First-principles data

[r2SCAN] LaPdGa2Ge (C2): atomic volume = 19.6 Å3/atom
[PET-MAD-S 1.6+D3(BJ) (machine-learned potential)] antimony(III) selenide (Sb2Se3) (P-3m1): atomic volume = 27.4 Å3/atom; vs expt.: Sb2Se3 (Pnma): volume = 27.09 Å³/atom (diffraction)
[r2SCAN] baddeleyite titania: a-axis lattice constant = 4.804 Å, lattice parameter b = 4.867 Å, length of lattice vector c = 5.040 Å
[HISS] Rb2CdSnTe4 (I-42m): calculated band-gap energy = 1.90 eV
[r2SCAN+SOC] ZrTiZn4Al10 (P-1) (remark: doubtful: it includes the strain energy of another functional's geometry): formation energy = -0.17 eV per atom
[PBEsol] BeCu2Cl4 (I-42m), neutral Cu interstitial (Cu_i), 35-atom host supercell: total spin magnetic moment of the cell = 0.928 Bohr magnetons, largest single-site spin moment (m_max) = 0.131 Bohr magnetons
[OFR2] Ca2Pd3 (P4/mbm), (100) slab, t_film = 14.0 Å: calculated band-gap energy = 0.00 eV
[PBEsol] Cu3AgGa4O8 (R-3m): Debye temperature from elastic wave velocities = 448.8 K
[PBEsol] ZrNb2C2 (Immm): density of states within about 0.2 eV of the Fermi energy = 0.314 states/eV per atom, shear modulus (VRH average) = 135.3 GPa, Young's modulus E in the Hill approximation = 333.6 GPa, VRH Poisson's ratio = 0.233, aggregate compressional wave velocity V_P = 7.334 km/s, isotropic aggregate V_S = 4.326 km/s
[HISS] D019 MoCo3: density of states within about 0.4 eV of the Fermi energy = 0.537 states/eV per atom, spin polarization ratio near the Fermi energy = 21.11 %, largest single-site spin moment (m_max) = 1.649 Bohr magnetons
[PBEsol] HfCoPt2 (P4/mmm): elastic constant C13 = 178.8 GPa, elastic constant C33 = 388.5 GPa, elastic constant C44 = 149.4 GPa, largest single-site spin moment (m_max) = 0.824 Bohr magnetons, VRH Poisson's ratio = 0.274
[r2SCAN] Mg2Ir5GaB2 (P4/mbm), Co-on-Ir substitution (Co_Ir) (4-fold site), 1 out of 20: a-axis lattice constant = 9.372 Å, length of lattice vector c = 2.918 Å, mean dopant-site bond length (CN = 4) = 2.156 Å, relative change in mean atomic volume = -0.849 %
[SevenNet-0 (machine-learned potential)] ZrV2Ru3 (P4/mmm), (110) slab, t_film = 4.2 Å: surface energy σ = 1.38 J/m^2
[PBEsol] YPt3Ga4 (P4/mmm), neutral antisite Y on the Ga sublattice (Y_Ga), relative to the pure elements, supercell of 32 atoms: formation energy E_f = -0.31 eV
[r2SCAN] TaNbW2Mo4 (P2/m) (remark: doubtful): ΔH_mix relative to TaNb3Mo4 (P2/m) and TaW3Mo4 (P2/m) = -18.37 meV atom⁻¹
[HSE06] TlHfSe2Cl (P21/m), (100) slab, t_film = 8.2 Å: calculated direct gap E_g,dir = 2.368 eV
[MS0] InAl5As6 (R3), neutral antisite In on the Al sublattice (In_Al) (site 3 of 3), relative to the pure elements, supercell of 24 atoms (remark: doubtful: it includes the strain energy of another functional's geometry): formation energy E_f = 0.96 eV
[r2SCAN] delta-AuSn, Si-on-Sn substitution (Si_Sn), with 6.25% silicon: a-axis lattice constant = 4.329 Å, length of lattice vector c = 5.589 Å, mean dopant-site bond length (CN = 6) = 2.681 Å, relative change in mean atomic volume = -1.399 %
[r2SCAN] RbFeO6I (P312): formation energy = -1.05 eV per atom
[r2SCAN] beta-Mn-type Mo3Al2C, W-on-Mo substitution (W_Mo), 1 out of 12 (remark: doubtful: the cell may not be fully relaxed): mean dopant-site bond length (CN = 2) = 2.157 Å
[HSE06] Cd3Zn5S2Te6 (Cm), neutral Cd vacancy (V_Cd) (next to 4 Te), relative to the pure elements, supercell of 32 atoms (remark: doubtful: it includes the strain energy of another functional's geometry): formation energy E_f = 2.76 eV
[HSE03+SOC] ScHf2Si2 (P4/mbm), (100) slab, t_film = 14.0 Å (remark: doubtful: it includes the strain energy of another functional's geometry): surface energy σ = 2.18 J/m^2
[PBEsol] Ag4In5 (C2/m): minimum optical phonon frequency ω_min at the Γ point (imaginary modes negative) = 31.17 cm^-1
[PBEsol+D3(BJ)] silicon ditelluride (SiTe2), 2D form: EA = 3.69 eV
[PBEsol] Y3Cu4Zn2 (C2/m) (remark: without LO-TO splitting): highest phonon wavenumber at q = 0 (without LO–TO splitting) = 209 cm^-1
[PET-MAD-S 1.6 (machine-learned potential)] Sc4AsSe3 (I4/mmm), P-on-As substitution (P_As), 1 out of 4: ΔE_sub = -0.23 eV
[SOGGA] ZrCuGaGe (P4/nmm), Li-on-Cu substitution (Li_Cu), 1 out of 8: ΔE_sub = 0.05 eV
[optB88-vdW] VMoMnFeAl (R3m), In-on-Al substitution (In_Al), 1 out of 7 (remark: doubtful: it includes the strain energy of another functional's geometry): ΔE_sub = 1.98 eV
[LAK] ScBiO3 (R-3), neutral Sc vacancy (V_Sc), 30-atom host supercell: total spin magnetic moment of the cell = 1 Bohr magnetons, largest single-site spin moment (m_max) = 0.183 Bohr magnetons
[vdW-DF3-opt2] SrZr2Pt2 (I4/mmm): density of states within about 0.4 eV of the Fermi energy = 0.597 states/eV per atom
[PBEsol] Fe2AgS3, slab model of the (001) surface, about 11 Å thick, with selenium in place of the outermost sulfur (remark: doubtful): net magnetization = 0.35 μB/atom
[HSE06] Zr6PtPd (Pm-3), neutral antisite Zr on the Pd sublattice (Zr_Pd), relative to the pure elements, supercell of 32 atoms (remark: doubtful: it includes the strain energy of another functional's geometry): formation energy E_f = 2.50 eV